First-principles data

According to r2SCAN+rVV10, ReOF₅ (P-1, No. 2) has a V/N of 13 A^3/atom. At the r²SCAN level, Li₅GeN₃ (Cc, No. 9) shows a V/N of 9 A^3/atom. According to r2SCAN+rVV10, Rb2MgSb4O12 (P-31m) has a V/N of 17 A^3/atom. At the r²SCAN level, Ra(N3)2 (C2/m) shows a V/N of 19 A^3/atom. At the GGA-PBE level, Sb (elemental antimony) (P6/mmm, No. 191) shows a V/N of 28 A^3/atom. In experiments on Sb (R-3m), the volume is 30.14 Å³/atom (diffraction). According to GGA-PBE, NiBeB (F-43m, No. 216) has a V/N of 9 A^3/atom. According to r2SCAN+rVV10, Pb₆Te₅I₂ (P-1, No. 2) has a V/N of 37 A^3/atom. According to GGA-PBE, LiB₆C (Amm2, No. 38) has a V/N of 8 A^3/atom. At the r²SCAN level, LuFeSi (Pnma) (no spin) shows a V/N of 16 A^3/atom. According to r²SCAN, LiIn (P63/mmc) has a V/N of 21 A^3/atom. Measurements on LiIn (Fd-3m) find a volume of 19.53 Å³/atom (diffraction). According to rev-vdW-DF2, Rb₇I₅ (R3m, No. 160) has a V/N of 65 A^3/atom. According to r²SCAN, CoPd12B6 (R-3) has a V/N of 13 A^3/atom. At the rev-vdW-DF2 level, NaTi₂Cl₆ (P-31m, No. 162) shows a V/N of 22 A^3/atom. At the GGA-PBE level, YCo2B5C (Imm2) shows a V/N of 9 A^3/atom. At the PBE+U level, CrNbF₆ (I4/mmm, No. 139) shows a V/N of 18 A^3/atom. In the lab, it shows a volume of 16.22 Å³/atom (293 K, diffraction). At the r2SCAN+rVV10 level, NaCaAs (Pnma, No. 62) shows a V/N of 26 A^3/atom.